Simulation summary

MnAl2TiO6 (space group R3) by r²SCAN (remark: not the ground state) → maximum local spin moment 4.217 μ_B
Mn2IrO4 (space group P2/m) by HSE06 → maximum local spin moment 4.433 μ_B
Cr3Rh13 (space group Amm2), at 4 GPa by PBEsol (remark: doubtful) → maximum local spin moment 1.038 μ_B
Ti3VO8 (space group Pm) by MS1 → maximum local spin moment 0.960 μ_B
Rb2FeO4 (space group Cmcm), spins ferromagnetic by PBEsol → maximum local spin moment 1.253 μ_B
SrMnSb2 (space group P4/nmm) by HSE06 → maximum local spin moment 4.462 μ_B; vs experimental value: SrMnSb2 (orthorhombic Pnma): ordered moment = 4 μB (single crystal, for Mn, 80 K, single-crystal neutron diffraction)
Mn2NiZnC (space group P4/mmm), spins up-up-down by r²SCAN → maximum local spin moment 3.471 μ_B
FeOF (space group P4_12_12) by r²SCAN (remark: not the ground state) → maximum local spin moment 4.044 μ_B; vs experimental value: FeOF (tetragonal, P42/mnm): ordered moment = 4.8 μB (for Fe, neutron diffraction)